Relaxed structures from a DFT study of cubic SrTiO3 (Pm-3m) with W on 6.25% of the Ti sites (1.0×10²¹ cm⁻³); periodic array of neutral dopants, at the undoped r2SCAN lattice

They can include metastable forms, forms that only their symmetry keeps from distorting, and reference structures, such as a clean host or a free molecule. Many lattices were held, and may come from another functional.

A doped cell (48 O, 16 Sr, 15 Ti and 1 W atoms, net moment 0.9 μB), relaxed in r2SCAN on the undoped crystal's lattice:
80
Lattice="0 7.8133 7.8133 7.8133 0 7.8133 7.8133 7.8133 0" pbc="T T T"
O 1.96 1.946 0.029
O 0.028 1.953 1.949
O 1.953 3.879 1.947
O 1.955 0.028 1.963
W 1.955 1.954 1.954
O 3.882 1.954 1.96
O 5.857 3.904 1.959
O 3.905 5.851 1.954
Ti 5.861 5.86 1.954
O 7.818 5.868 1.958
O 5.866 7.816 1.953
O 1.949 1.962 3.88
Sr 3.943 3.943 3.945
Sr 7.809 3.913 3.912
O 1.956 5.845 3.906
O 5.859 5.863 3.912
Sr 3.912 7.808 3.913
Sr 7.779 7.778 3.943
O 5.873 9.765 3.905
O 3.904 1.954 5.846
O 9.768 7.816 5.845
Ti 5.861 1.953 5.86
O 7.817 1.953 5.874
O 5.861 3.91 5.86
O 9.768 3.904 5.875
Ti 1.954 5.861 5.861
O 3.91 5.861 5.865
Ti 5.861 5.861 5.861
O 7.813 5.861 5.861
Ti 9.768 5.86 5.86
O 5.862 7.812 5.865
O 13.674 7.811 5.864
O 3.905 9.769 5.864
Ti 5.861 9.767 5.861
O 7.819 9.767 5.859
Ti 9.768 9.766 5.902
O 5.864 11.723 5.86
O 9.768 11.718 5.865
Sr 3.912 3.912 7.809
Sr 7.777 3.943 7.777
O 1.952 5.876 7.818
O 5.864 5.859 7.813
O 9.769 5.862 7.818
Sr 3.943 7.777 7.778
Sr 7.809 7.808 7.809
Sr 11.725 7.808 7.808
O 5.849 9.77 7.817
O 9.776 9.756 7.817
O 13.673 9.769 7.818
Sr 7.81 11.726 7.808
O 5.865 13.67 7.813
O 5.869 3.904 9.77
O 3.905 5.868 9.766
Ti 5.862 5.861 9.767
O 7.819 5.853 9.769
Ti 9.768 5.902 9.767
O 5.853 7.816 9.765
O 9.77 7.815 9.777
Ti 5.904 9.767 9.767
O 7.818 9.766 9.76
Ti 9.767 9.767 9.767
O 11.719 9.768 9.775
Ti 13.631 9.767 9.767
O 9.767 11.718 9.757
Ti 9.768 13.632 9.767
O 5.861 5.864 11.724
Sr 7.81 7.808 11.725
O 5.863 9.764 11.718
O 9.762 9.776 11.719
Sr 11.725 11.726 11.725
O 9.771 13.671 11.718
Sr 15.591 11.758 11.757
Sr 11.757 15.59 11.757
Ti 9.768 9.767 13.632
O 7.813 5.864 13.673
O 9.769 7.818 13.672
O 11.724 13.672 13.676
Ti 13.675 13.674 13.674
Sr 11.757 11.757 15.591
Sr 15.59 15.592 15.592
